Q: What does HSE06@PBE give for the (100) surface of YTaO4 [P21] (15.3 Å film)?
A: The computed smallest valence-to-conduction band gap at the same k-point is 4.766 eV.
In experiments on bulk YTaO4 (C2/c), the optical gap is 5.0 eV (single crystal, absorption edge from Tauc plots of polarized transmittance).

Task: estimate the r²SCAN+D3(BJ) result for SbAsI₆ [R3, #146].
Answer: computed smallest valence-to-conduction band gap at the same k-point 2.158 eV